| Crystal | Space group | Method | Result | lab value |
|---|---|---|---|---|
| HfTeSe | P3m1, No. 156 | HSE06 | calculated lowest direct bandgap 1.35 eV | - |
| BaP3 | C2/m, No. 12 | HSE06 | calculated lowest direct bandgap 1.23 eV | - |
| Ba5Co2Nb2O14 | P-3m1, No. 164 | r²SCAN+U | calculated lowest direct bandgap 1.80 eV | - |
| Cs2PdI2Br4 | I4/mmm, No. 139 | HSE06 | calculated lowest direct bandgap 0.83 eV | - |
| Cs2MnPdCl6 | P4/mmm, No. 123 | r²SCAN+U | calculated lowest direct bandgap 1.13 eV | - |
| LaCeAl2O6 | R32, No. 155 | r²SCAN | calculated lowest direct bandgap 1.05 eV | - |
| MnNbBr4 | P63mc | r²SCAN+U+rVV10 | calculated lowest direct bandgap 1.32 eV | - |
| MnOF | Cmmm | r²SCAN+rVV10 | calculated lowest direct bandgap 1.37 eV | - |
| cesium monoantimonide | P21/c, No. 14 | HSE06 | calculated lowest direct bandgap 1.19 eV | CsSb (P212121): band gap = 0.8 eV |
| KCuHfSe3 | Cmcm, No. 63 | HSE06 | calculated lowest direct bandgap 1.16 eV; calculated band-gap energy (incl. SOC) 1.06 eV | KCuHfSe3 (P21/m): band gap = 1.3 eV (powder, diffuse reflectance) |
| BeMnO3 | Fddd, No. 70 | r²SCAN+U | calculated lowest direct bandgap 2.52 eV | - |
| NaLi3Cl4 | I-42m | HSEsol | calculated lowest direct bandgap 6.83 eV; ρ 1.75 g/cm^3 | - |
| Rb2VO3 | Cmcm, No. 63 | r²SCAN+U | calculated lowest direct bandgap 1.94 eV | - |
| CdAs2 | Pna21 | HSE06 | calculated lowest direct bandgap 1.65 eV | - |
| scheelite-type LuVO4 | I41/a | HSE06 | calculated lowest direct bandgap 4.17 eV | LuVO4 (I41/amd): band gap = 3.8 eV (single crystal) |
| Fe3VO6 | P-1 | r²SCAN+U | calculated lowest direct bandgap 1.07 eV | - |
| CrICl2 | C2/m, No. 12 | r²SCAN+U+rVV10 | calculated lowest direct bandgap 1.91 eV | - |
| IrTeBr | Pmmn, No. 59 | HSE06 | calculated lowest direct bandgap 0.27 eV | - |
| alpha-strontium orthophosphate | - | HSE06 | calculated lowest direct bandgap 7.61 eV | - |
| tetragonal bismuthyl chloride | - | HSE06 | calculated lowest direct bandgap 4.12 eV | smallest direct gap = 3.5 eV (298 K, optical absorption) |
| Li4Sr3Si2N6 | C2/m, No. 12 | HSE06 | calculated lowest direct bandgap 3.23 eV | - |
| Co3Ti2Br12 | Cm, No. 8 | r²SCAN+U+rVV10 | calculated lowest direct bandgap 1.61 eV | - |
| Na3MnSe4 | I-43m | r²SCAN | calculated lowest direct bandgap 0.55 eV | - |
| RbRuO3 | Pm-3m, No. 221 | r²SCAN+rVV10 | calculated lowest direct bandgap 0.21 eV | - |
| La4Mn2P2O5 | R-3m, No. 166 | PBE | calculated lowest direct bandgap 0.55 eV | - |
| Na2PtH4 | I4/mmm | HSE06 | calculated lowest direct bandgap 3.24 eV | - |
| EuO(OH) | Pmn21 | r²SCAN | calculated lowest direct bandgap 0.37 eV | - |
| Rb2PtC2 | P-3m1, No. 164 | HSE06 | calculated lowest direct bandgap 1.79 eV | - |
| NbBr4 | C2/m | HSE06 | calculated lowest direct bandgap 1.80 eV | - |
| Ba2OI2 | Ibam, No. 72 | HSE06 | calculated lowest direct bandgap 4.36 eV | - |
| Sc2CF2 | P-3m1 | HSE06 | calculated lowest direct bandgap 2.38 eV | - |
| K2MgSiS4 | I-4, No. 82 | HSE06 | calculated lowest direct bandgap 4.85 eV | - |